Computed values

copper(I) fluoride (F-43m) / LAK (remark: doubtful: it includes the strain energy of another functional's geometry) / formation energy: -1.23 eV/atom
Sc2Ru3Co3C2 (P-4m2) / PET-OMat-S (machine-learned potential) / formation energy: -0.29 eV/atom
RuNi7Si4 (P-3m1) / PET-OMat-S (machine-learned potential) / formation energy: -0.48 eV/atom
ordered Mg0.25Cd0.75O (P3m1) / PW91 (remark: doubtful: it includes the strain energy of another functional's geometry) / formation energy: -1.46 eV/atom
stannite CFTS / DFT-PBE / formation energy: -0.34 eV/atom; vs experiment: formation enthalpy -417.3 kJ/mol (298.15 K, calorimetry of reaction from binary sulfides)
Ga3BAs3Sb (Cm) / DFT-r2SCAN / formation energy: -0.13 eV/atom
SnWTe8 (P422) / DFT-r2SCAN (remark: doubtful: it includes the strain energy of another functional's geometry) / formation energy: 0.08 eV/atom
AgSbOS (P3m1) / MACE-MPA-0 (machine-learned potential) / formation energy: -0.30 eV/atom
Zr2WTiSi4 (Pm) / DFT (LDA) / formation energy: -0.69 eV/atom
Pd2Ge (Pnma) / DFT-PBE / formation energy: -0.52 eV/atom
PbSb2Te4 (I-4m2) / DFT-PBEsol / formation energy: -0.05 eV/atom
MgZn2O3 (C222) / SevenNet-0 (machine-learned potential) / formation energy: -1.86 eV/atom
lead indium niobate (Pmm2) / rev-vdW-DF2 / formation energy: -1.97 eV/atom
Ta2NiO5, sheet / DFT-PBEsol / formation energy: -2.22 eV/atom
LaAu2 (Imma) / PBE+D3(BJ) (remark: doubtful: it includes the strain energy of another functional's geometry) / formation energy: -0.77 eV/atom
Sc2PbSnO6 (R-3) / SevenNet-l3i5 (machine-learned potential) / formation energy: -2.37 eV/atom
beta-TaNO (P2_1/c) / DFT-PBEsol / formation energy: -2.09 eV/atom
Li2AgBi (Cmcm) / DFT-PBE / formation energy: -0.34 eV/atom
Li2MgNb2O7 (I4/mmm) / DFT-PBE / formation energy: -2.45 eV/atom
Gd2NdAl12 (Immm) / PBE+U / formation energy: -0.26 eV/atom
TiTaGe2Si2 (C2) / DFT-PBEsol (remark: doubtful: it includes the strain energy of another functional's geometry) / formation energy: -0.49 eV/atom
SrCa2Zr2Nb2O12 (R-3m) / SevenNet-0+D3(BJ) (machine-learned potential) / formation energy: -2.99 eV/atom
KNaGeAs2 (Ima2) / WC / formation energy: -0.35 eV/atom
CaCdPt5Zn5 (P3m1) / MACE-MPA-0 (machine-learned potential) / formation energy: -0.44 eV/atom